Simulation summary

compound & space group & system & experimental value & method & remark & result \\
\hline
monoclinic Ba$_{2}$MnO$_{8}$P$_{2}$ & C2/m & +1.6% biaxial strain in (001), no Poisson relaxation & - & DFT-HSE06 & - & calculated VBM–CBM gap 3.65 eV \\
CGaNb$_{2}$ MAX phase & - & +0.8% strain applied along the [11$\bar{2}$0] axis & - & rev-vdW-DF2 & - & density of states N(E) averaged over approximately E$_{F}$ ± 0.2 eV 0.443 states/eV per atom \\
monoclinic Nb$_{2}$PdTa$_{8}$ & C2/m & -0.8% strain applied along the [010] axis & - & EV93 & - & density of states N(E) averaged over approximately E$_{F}$ ± 0.4 eV 0.963 states/eV per atom \\
AlH2Br & C2/m & - & - & PBEsol+D3(BJ) & - & calculated VBM–CBM gap 4.28 eV \\
monoclinic C$_{10}$H$_{4}$Cl$_{2}$N$_{4}$Te$_{4}$ & P2$_{1}$/c & - & - & HSE06+D3 & - & theoretical density 3.217 g cm⁻³; average nearest-neighbour interatomic distance 1.393 Å; cell parameter a 4.571 Å; length of lattice vector b 24.82 Å; lattice parameter c 8.104 Å; β (conventional cell) 121.3 degrees \\
trigonal Cd$_{2}$Mg$_{3}$Pd$_{4}$ & P$\bar{3}$m1 & - & - & MACE-MPA-0 (machine-learned potential) & - & cell volume per atom 17.4 A^3/atom \\
hexagonal C$_{2}$Sc$_{3}$Ti & P6$_{3}$/mmc & at p = 6 GPa & - & DFT-r2SCAN & - & cell parameter a 3.265 Å; lattice parameter c 20.86 Å; theoretical density 3.566 g cm⁻³; average nearest-neighbour interatomic distance 2.386 Å; ⟨d⟩ from the C site to its 6 NNs 2.269 Å \\
monoclinic Br$_{4}$Cs$_{2}$F$_{2}$Ti & C2/m & - & - & SevenNet-0+D3(BJ) (machine-learned potential) & - & formation energy from the elements -2.27 eV atom⁻¹ \\
cubic FNSiSnSr$_{6}$ & F$\bar{4}$3m & - & - & r²SCAN+SOC & - & cell volume per atom 27.5 A^3/atom \\
cubic Cu$_{2}$GaMn & Fm$\bar{3}$m & input cell with Fm-3m symmetry & - & DFT (LDA) & - & density of states N(E) averaged over approximately E$_{F}$ ± 0.2 eV 0.353 states/eV per atom; average v$_{F}$ 7.001 10⁵ m/s; spin polarization around the Fermi energy -1.98 %; maximum site-projected spin moment 3.137 μB \\
Pb2Zn5S7 & R3m & - & - & DFT-HSE06 & - & formation energy from the elements -0.76 eV atom⁻¹ \\
hexagonal Ga$_{2}$Lu$_{3}$RuZn$_{3}$ & P$\bar{6}$2m & - & - & PBEsol+DMFT & - & calculated VBM–CBM gap 0.00 eV \\
monoclinic NaRbS$_{2}$Zn & C2/c & - & - & DFT-PBEsol & - & cell volume per atom 25.0 A^3/atom \\
monoclinic AgGa$_{2}$IS$_{3}$ & Cm & - & - & AK13 & - & calculated VBM–CBM gap 2.23 eV \\
tetragonal BCCr$_{4}$ & I422 & +1.6% biaxial strain in (001), no Poisson relaxation & - & LDA (VWN) & - & density of states N(E) averaged over approximately E$_{F}$ ± 0.2 eV 0.902 states/eV per atom \\
rhombohedral CaHHgP & R$\bar{3}$m & - & - & MS-B86bl & - & harmonic average of the effective mass of holes over crystal directions 0.117 m_0 \\
monoclinic C$_{2}$MnSc$_{2}$ & C2/m & - & - & DFT-HSE06 & - & calculated VBM–CBM gap 0.00 eV \\
trigonal AlHfN$_{3}$Nb & P3m1 & - & - & DFT-PBEsol & - & formation energy from the elements -1.38 eV atom⁻¹ \\
chalcopyrite MgP$_{2}$Si & - & ε = +1% along [100], all other strain components zero & unstrained MgP2Si (chalcopyrite, I-42d): band gap 2.34 eV (UV-vis-NIR transmittance) & DD-PBE0 & - & calculated VBM–CBM gap 1.92 eV \\
cubic Au$_{5}$La & F$\bar{4}$3m & - & - & DFT-r2SCAN & - & Voigt-Reuss-Hill Poisson ratio ν$_{VRH}$ 0.431; v$_{L}$ (polycrystal) 3.072 km s⁻¹; polycrystalline shear wave velocity 1.067 km s⁻¹; Debye temperature from elastic constants 132.2 K \\
orthorhombic GaMgZn$_{2}$ & Pmma & +1% strain applied along the [001] axis & - & DFT-r2SCAN & - & cell parameter a 4.030 Å; length of lattice vector b 4.018 Å; lattice parameter c 8.152 Å; theoretical density 5.657 g cm⁻³; average nearest-neighbour interatomic distance 2.741 Å; minimum first-shell distance around Mg 2.845 Å \\
Sr3V2O8 & R-3m & +2% biaxial strain in the (10-10) plane & - & DFT (LDA) & - & harmonic average of the effective mass of holes over crystal directions 1.984 m_0 \\
MnRu3Co & I4mm & - & - & PBEsol+DMFT & not the ground state & maximum long-time d-shell magnetic moment in the paramagnetic phase 3.188 μB; highest instantaneous on-site magnetic moment of the d electrons 3.462 μB \\
rhombohedral FeIr$_{2}$Zn & R$\bar{3}$m & up-up-down-down antiferromagnetic order & - & DFT-HSE06 & - & magnetic moment per atom 0.00 μB/atom \\
rhombohedral MgRu$_{4}$Ti$_{3}$ & R$\bar{3}$m & +2% biaxial strain in (0001), no Poisson relaxation & - & DFT-PBEsol & - & density of states N(E) averaged over approximately E$_{F}$ ± 0.2 eV 0.689 states/eV per atom; strain energy per atom 15.59 meV/atom; average in-plane normal stress (+ tensile, − compressive) 8.377 GPa \\
orthorhombic CdHgMgTe$_{3}$ & C222$_{1}$ & - & - & DFT-r2SCAN & - & theoretical density 5.724 g cm⁻³; average nearest-neighbour interatomic distance 2.810 Å; cell parameter a 6.533 Å; length of lattice vector b 19.55 Å; lattice parameter c 6.544 Å; ⟨d⟩ from the Te site to its 4 NNs 2.828 Å \\
monoclinic BiNbO$_{4}$ & C2/c & +1.5% biaxial strain in (010), no Poisson relaxation & - & DFT-PBEsol & - & strain energy per atom 6.175 meV/atom; average in-plane normal stress (+ tensile, − compressive) 5.156 GPa \\
tetragonal MgPb$_{3}$S$_{2}$SeTe & I4mm & ε = +1.6% along [110], all other strain components zero & - & DFT-HSE06 & - & E$_{onset}$ (α = 10 μm⁻¹) 2.062 eV; power reflection coefficient at 589 nm 41.06 %; 589 nm refractive index 4.493; extinction coefficient k at 589 nm 0.567; 193 nm refractive index 1.357; extinction coefficient k at 193 nm 1.877 \\
monoclinic Br$_{4}$Cl$_{2}$LuY & C2 & +0.75% biaxial strain parallel to (001) & - & r²SCAN+D3(BJ) & - & cell volume per atom 33.2 A^3/atom \\
orthorhombic Au$_{2}$GeSe$_{4}$Zn & Pmn2$_{1}$ & - & - & SCAN0 & - & calculated smallest valence-to-conduction band gap at the same k-point 2.107 eV \\
tetragonal Fe$_{3}$V & I4/mmm & same cell size and shape as VPt$_{3}$ & - & r²SCAN+rVV10 & doubtful & calculated VBM–CBM gap 0.00 eV \\
orthorhombic CuMnZr$_{2}$ & Immm & +3% biaxial strain parallel to (001) & - & SG4 & - & density of states N(E) averaged over approximately E$_{F}$ ± 0.4 eV 0.952 states/eV per atom; strain energy per atom 17.37 meV/atom; average in-plane normal stress (+ tensile, − compressive) 5.969 GPa \\